Simulation summary

[GGA-PBEsol] C6Si5Ti in P3m1 (remark: doubtful: it includes the strain energy of another functional's geometry): E_form = -0.2 eV/atom
[optB86b-vdW] alpha-O4Sr2V, -1.5% biaxial strain in the (110) plane: N(E) within ~0.2 eV of EF = 0.334 states/eV per atom, spin polarization near the Fermi level = 82.53 %, largest local magnetic moment (spin contribution) = 0.746 Bohr magnetons
[optB88-vdW] NiAs-type platinum monobismuthide: E_form = -0.1 eV/atom
[GGA-PBEsol] AsCa2Cl in P3m1: single-crystal elastic constant C33 = 66.95 GPa, single-crystal elastic constant C44 = 3.77 GPa
[GGA-PBEsol] LiInO2 (lithium indium oxide) in I4_1/amd, +2% uniaxial strain along [001]: E(ε) − E(0) = 0.724 meV per atom, uniaxial stress σ (positive in tension) = 1.010 GPa
[DFT-LDA] AgGeTm in P-62m, -3% biaxial strain in the (0001) plane: out-of-plane strain normal to (0001) = 2.869 %
[revPBE+D3(BJ)] In3GaSe2S2 in P3m1, +3% biaxial strain in the (0001) plane: calculated smallest direct gap = 0.351 eV
[GGA-PBEsol] GaP in R-3m, -1% biaxial strain in the (11-20) plane (remark: without LO-TO splitting): ω_max(Γ) = 469 1/cm [measured: unstrained GaP (zinc blende, F-43m): highest zone-centre phonon 367 cm⁻¹ (Raman spectroscopy)]
[r²SCAN+D4] Al (aluminum), at 1.5 GPa: N(E) within ~0.2 eV of EF = 0.337 states/eV per atom, Fermi-surface average of vF = 15.45 10⁵ m/s
[GW (G0W0 from PBEsol)] GeHfMg2O6 in R3: calculated smallest direct gap = 5.768 eV
[GGA-PBEsol] 4H-silicon carbide, -3% uniaxial strain along [0001], other dimensions held: ε(0) = 10 [measured: unstrained SiC (4H, P63mc): static permittivity 9.7 (300 K)]
[RPBE] Ti2TaRu3Ge3 in Amm2 (remark: doubtful: it includes the strain energy of another functional's geometry): E_form = -0.5 eV/atom
[GGA-PBE] C2TaW in P4/mmm: density = 14.86 g/cm³, mean NN distance = 2.211 Å, unit cell dimension a = 3.127 Å, lattice parameter c = 4.444 Å, average nearest-neighbor distance at the 6-coordinate W site = 2.215 Å
[GGA-PBEsol] NaO2Sc in I4_1/amd, at 4.5 GPa (remark: without LO-TO splitting): ω_max(Γ) = 503 1/cm
[r²SCAN+D3(BJ)] Mo3ReS6Se2 in Cm, +1.5% shear strain between [100] and [010]: N(E) within ~0.4 eV of EF = 0.258 states/eV per atom, E(ε) − E(0) = 0.267 meV per atom, shear component of the stress tensor = 0.305 GPa
[r²SCAN] ZrS2 (zirconium disulfide), 2D slab: VBM depth below vacuum = 6.8 eV
[r²SCAN] ordered Mg0.75Zn0.25O in Pm-3m (remark: doubtful): hole effective mass (harmonic mean over directions) = 0.943 m0
[GGA-PBEsol] GeS (germanium monosulfide), 2D slab (remark: doubtful: it relaxed to a cell whose proportions differ from the given one's by over 8%): calculated E_gap = 1.2 eV
[GGA-PBEsol] Lu2InGaO6 in P-6m2: Voigt–Reuss–Hill shear modulus = 66.38 GPa, Young's modulus (Voigt–Reuss–Hill average) = 176.2 GPa, single-crystal elastic constant C11 = 254.8 GPa, single-crystal elastic constant C12 = 135.5 GPa, single-crystal elastic constant C13 = 130.3 GPa, single-crystal elastic constant C33 = 233.4 GPa
[MEAM (force field)] MnFeNi6 in P4/mmm, +1.2% uniaxial strain along [001]: atomic volume = 11 Å^3/atom
[PBE+D3] Au2BaSe2 in I4/mmm: minimum optical phonon frequency ω_min at the Γ point (imaginary modes negative) = -63.88 1/cm
[rev-vdW-DF2] BiTi3 in P6_3/mmc (remark: doubtful: it includes the strain energy of another functional's geometry): E_form = -0.1 eV/atom
[PBE+D3(BJ)] AsSeSn, 2D slab, on the lattice of GeAsSe: VBM depth below vacuum = 5.0 eV
[LAK] PbSi3Sn4 in Pmm2, on the lattice of Sn4GeSi3: calculated E_gap = 0.0 eV